Simulation summary

Crystal & Symmetry & Case & Method & Remark & Result & expt. \\
\hline
BaSr3C8 & C2 & - & PET-OMat-S (machine-learned potential) & - & S-wave velocity of the polycrystalline material 2.030 km s⁻¹; θD from elastic constants 248.2 K & - \\
orthorhombic SrScPt2Ga4 & Amm2 & - & r²SCAN & - & D_calc 8.930 g cm⁻³; average nearest-neighbor distance 2.667 Å; unit-cell parameter a 6.800 Å; length of lattice vector b 4.311 Å; length of lattice vector c 10.17 Å; average distance from the Sc site to its 13 nearest neighbors 3.129 Å & - \\
tetragonal BaVO2H & P4/mmm & - & r2SCAN+rVV10 & - & magnetic moment 0.4 Bohr magnetons per atom & - \\
tetragonal ZnIn2ZrN4 & I-4 & - & HSE06 & - & E_f -0.4 eV atom⁻¹ & - \\
orthorhombic Ge2As2O & Cmc2_1 & - & LDA & - & S-wave velocity of the polycrystalline material 2.112 km s⁻¹; θD from elastic constants 256.6 K & - \\
CdHg4Se4Te & Cm & - & GGA-PBEsol & - & E_f -0.3 eV atom⁻¹ & - \\
rhombohedral Sn3Ge6Si & R3m & - & LDA & - & average DOS within approximately ±0.2 eV of the Fermi level 0.063 states/eV per atom & - \\
tetragonal Nb3Te2 & I4/mmm & - & rev-vdW-DF2 & without LO-TO splitting & highest phonon wavenumber at q = 0 (without LO–TO splitting) 257 1/cm & - \\
BeGeP2 & I-42d & - & GGA-PBEsol & - & atomic volume 17 A^3/atom & - \\
rhombohedral Cu3TaS3Te & R3m & +3.38% shear strain between [0001] and [1-100] & r²SCAN & - & strain-induced change in total energy 2.612 meV per atom; shear stress τ 1.121 GPa & - \\
monoclinic MgCdS2 & Pc & - & r2SCAN+D4 & - & average ε∞ 4.835; polarization-averaged long-wavelength refractive index 2.199 & - \\
tetragonal TiRhCu2 & I4/mmm & - & GGA-PBEsol & - & wavenumber of the lowest-lying optical phonon at the Brillouin zone centre (negative if imaginary) 164.0 1/cm; basal-plane resistivity due to electron-phonon scattering at room temperature 14.87 micro-ohm cm; phonon-limited electrical resistivity ρc at room temperature 30.18 micro-ohm cm; dimensionless electron–phonon coupling λel-ph 0.289; electron MFP at room temperature 9.806 nm & - \\
zinc aluminate spinel & Fd-3m & -0.75% uniaxial strain along [111] & r2SCAN+D3(BJ) & - & atomic volume 9 A^3/atom & unstrained ZnAl2O4 (Fd-3m): volume 9.46 Å³/atom (diffraction) \\
delafossite AgAlO2 & R-3m & -1% biaxial strain in the (0001) plane & PBEsol on HSE06 bands + spin-orbit coupling & - & spherically averaged electron mobility μn (300 K) 94.10 cm²/(V s); μn (∥ strain plane, avg., 300 K) 54.38 cm²/(V s); electron mobility μ⊥ (perpendicular to the strained plane, T = 300 K) 173.5 cm²/(V s); hole mobility μh at room temperature (averaged over directions) 15.94 cm²/(V s); ⟨μh⟩ in the strained plane (300 K) 15.82 cm²/(V s); hole mobility μh normal to the plane of strain at room temperature 16.17 cm²/(V s) & - \\
orthorhombic In3RhGa2 & Immm & - & HSEsol & - & atomic volume 19 A^3/atom & - \\
trigonal HfZrSe3Te & P3m1 & -2.25% uniaxial strain along [1-100] & r2SCAN+D3(BJ) & without LO-TO splitting & highest phonon wavenumber at q = 0 (without LO–TO splitting) 258 1/cm & - \\